Simulation summary

When tetragonal PbCdSn2S4 (I4/mmm, #139) is calculated with AM05, the theoretical bandgap is 0.0 eV. We ran TM on Ti2ZnGa (P4/mmm) (+1.2% biaxial strain in the (001) plane) and found that its cell volume per atom is 15 A^3/atom. We ran r²SCAN on PtCo2Ni2Si10 (R3m) and found that its formation energy per atom is -0.4 eV/atom. We ran HSE on monoclinic Ba2ScBiO2Te3 (Cm, #8) and found that its theoretical minimum direct band gap is 2.707 eV. When orthorhombic HfTiPt3Ni3 (Fmmm, #69) (at 1.5 GPa) is calculated with r²SCAN, the cell volume per atom is 14 A^3/atom. Measurements on unstrained MoAs2 (C2/m) find a band gap of 0 eV (a metal, no gap). We ran HSE on monoclinic MoAs2 (molybdenum diarsenide) (C2/m, #12) (+2% biaxial strain in the (010) plane, other dimensions held) and found that its theoretical bandgap is 0.0 eV. When monoclinic ScRhCoSi2 (C2, #5) (-0.5% uniaxial strain along [100]) is calculated with r²SCAN, the density of states N(E) averaged over approximately E_F ± 0.4 eV is 0.459 states/eV per atom, the strain energy per atom is 0.318 meV atom⁻¹ and the stress along the uniaxial loading direction (positive for tension) is -1.460 GPa. When 2H delafossite cuprous chromite (-1.5% biaxial strain in the (0001) plane) is calculated with r²SCAN, the net spin moment is 0.8 Bohr magnetons per atom. In experiments on C10H8BrN3O2 (P21/m), the volume is 11.25 Å³/atom (295 K, diffraction). We ran r2SCAN+D3(BJ) on monoclinic C10H8BrN3O2 (P2_1/m, #11) and found that its cell volume per atom is 11 A^3/atom. When tetragonal Pb2Mg2SSe3 (P4mm, #99) (+1.5% biaxial strain in the (110) plane) is calculated with M06-SX, the theoretical minimum direct band gap is 1.778 eV. We ran r2SCAN+D3(BJ) on trigonal Sn2S3Se (P3m1, #156) (+2% biaxial strain in the (0001) plane) (remark: doubtful) and found that its directionally averaged hole effective mass (harmonic mean) is 0.987 m0. When tetragonal MgNa2SnSe4 (I-4, #82) is calculated with r²SCAN, the directionally averaged hole effective mass (harmonic mean) is 0.650 m0, the VRH shear modulus G is 7.30 GPa, the E_Hill is 19.86 GPa, the elastic stiffness constant C11 is 50.78 GPa and the elastic stiffness constant C12 is 22.17 GPa.